{"compound": "AuPSeS", "space_group": "P1", "method": "r²SCAN+D4", "remark": "doubtful: it includes the strain energy of another functional's geometry", "E_mix (ref. AuPS2 and AuPSe2, both Pm) [meV/atom]": 0.887}
{"compound": "CsSiO6I", "space_group": "No. 149", "method": "SevenNet-0 (machine-learned potential)", "formation energy from the elements [eV per atom]": -1.43}
{"compound": "magnesium zinc germanide (MgZnGe)", "space_group": "No. 216", "method": "r2SCAN", "theoretical Eg [eV]": 0.00}
{"compound": "cesium osmium fluoride (CsOsF6)", "space_group": "No. 166", "method": "PBEsol", "remark": "without LO-TO splitting", "highest-frequency Γ mode without LO–TO splitting [1/cm]": 664}
{"compound": "Ta3RuCd2", "space_group": "P4/mmm", "method": "r²SCAN-L", "formation energy from the elements [eV per atom]": 0.15}
{"compound": "Hf2SiO", "space_group": "No. 194", "system": "(0001) biaxial strain, ε = +1.5%", "method": "WC", "theoretical Eg [eV]": 0.00}
{"compound": "Hf2ZrS4Se2", "space_group": "P3m1", "method": "r²SCAN+rVV10", "theoretical smallest valence-to-conduction band gap at the same k-point [eV]": 1.560}
{"compound": "TiVCN", "space_group": "P4mm", "method": "HSEsol+SOC", "theoretical Eg [eV]": 0.00}
{"compound": "Ca3AuN", "space_group": "Pm-3m", "system": "+2.4% uniaxial strain along [001], other dimensions held", "method": "optB88-vdW", "remark": "without LO-TO splitting", "highest-frequency Γ mode without LO–TO splitting [1/cm]": 341}
{"compound": "Zr3O2S", "space_group": "P63/mmc", "method": "r2SCAN", "cell volume per atom [Å³ per atom]": 13.9}
{"compound": "YZrPt4Al2", "space_group": "P-6m2", "method": "PBEsol", "room-temperature resistivity [μΩ-cm]": 23.9}
{"compound": "yttrium antimonide (Y2Sb)", "space_group": "No. 129", "method": "MS-PBEl", "formation energy from the elements [eV per atom]": -0.88}
{"compound": "Cs2SnCl5I", "space_group": "I4mm", "method": "HSE06", "average electron effective mass [mₑ]": 0.55}
{"compound": "NiAs-type CrTe", "method": "optB86b-vdW", "remark": "doubtful", "average Fermi velocity [10⁵ m/s]": 3.582}
{"compound": "BeAgVO4", "space_group": "I-4", "method": "HSE06", "theoretical smallest valence-to-conduction band gap at the same k-point [eV]": 3.675}
{"compound": "4H-Ge", "observed": "Ge (Fd-3m): volume = 22.64 Å³/atom (298 K, diffraction)", "method": "r²SCAN+D3(BJ)", "cell volume per atom [Å³ per atom]": 22.6}
{"compound": "W-Mo-Sn compound WMoSn", "space_group": "No. 139", "method": "PBEsol", "softest optical mode frequency at q = 0 (negative if unstable) [1/cm]": 62.91}
{"compound": "calcium bismuth antimonide (Ca2BiSb2)", "space_group": "No. 71", "system": "(100) biaxial strain, ε = +2.4%", "method": "PET-MAD-S 1.6 (machine-learned potential)", "softest optical mode frequency at q = 0 (negative if unstable) [1/cm]": 51.70}
{"compound": "tantalum vanadium carbide (TaVC)", "space_group": "No. 157", "method": "r2SCAN", "room-temperature resistivity [μΩ-cm]": 35.2}
{"compound": "Ir-Ni-Sn compound IrNiSn4", "space_group": "No. 123", "method": "r2SCAN", "300 K lattice-scattering resistivity in the basal plane [μΩ-cm]": 11.29, "phonon contribution to the c-axis resistivity at 300 K [μΩ-cm]": 14.54, "electron-phonon coupling strength λ": 0.260, "electronic mean free path ℓ at 300 K [nm]": 15.41}
{"compound": "magnesium cadmium zinc selenide (MgCdZn2Se4)", "space_group": "No. 121", "method": "r²SCAN+D3(BJ)-ATM", "average electron effective mass [mₑ]": 0.15}
{"compound": "Sn3Ti2S7Se3", "space_group": "No. 156", "method": "LDA", "remark": "doubtful: it includes the strain energy of another functional's geometry", "formation energy from the elements [eV per atom]": -0.75}
{"compound": "zinc blende BP", "observed": "formation enthalpy = -115 kJ/mol (give or take 0.024, from β-rhombohedral boron and white phosphorus, at 298 K, by fluorine combustion calorimetry)", "method": "LDA", "formation energy from the elements [eV per atom]": -0.45}
{"compound": "InCaSeS", "space_group": "No. 160", "method": "HSE12s", "cell volume per atom [Å³ per atom]": 24.6}
{"compound": "cadmium zinc telluride (Cd6ZnTe7)", "space_group": "No. 160", "method": "BEEF-vdW", "hole conductivity effective mass (directional harmonic mean) [mₑ]": 0.167}
{"compound": "Hg2Zn3Se4Te", "space_group": "R3m", "system": "-1% biaxial strain in the (0001) plane", "method": "Hartree-Fock", "theoretical Eg [eV]": 6.21}
{"compound": "IrGaAl2", "space_group": "Cmcm", "method": "r2SCAN", "N(E) within ~0.2 eV of EF [states/eV per atom]": 0.238}
{"compound": "SrS2", "space_group": "C2/c", "method": "PBEsol", "softest optical mode frequency at q = 0 (negative if unstable) [1/cm]": 92.65, "average κL at 300 K [W m⁻¹ K⁻¹]": 3.319, "isotropic average of the lattice thermal conductivity tensor at 300 K in the absence of isotopic disorder [W m⁻¹ K⁻¹]": 3.330}
{"compound": "ordered Ga0.5Al0.5P", "space_group": "No. 122", "method": "PET-OMat-S (machine-learned potential)", "cell volume per atom [Å³ per atom]": 20.9}
{"compound": "InCuSiTe4", "space_group": "No. 82", "method": "PBEsol", "average electron effective mass [mₑ]": 0.49}
{"compound": "CdPb4S4Se", "space_group": "No. 160", "method": "SevenNet-l3i5 (machine-learned potential)", "bulk modulus K [GPa]": 48}
{"compound": "NbW2C2N", "space_group": "Amm2", "method": "r2SCAN", "remark": "doubtful", "room-temperature resistivity [μΩ-cm]": 22.0}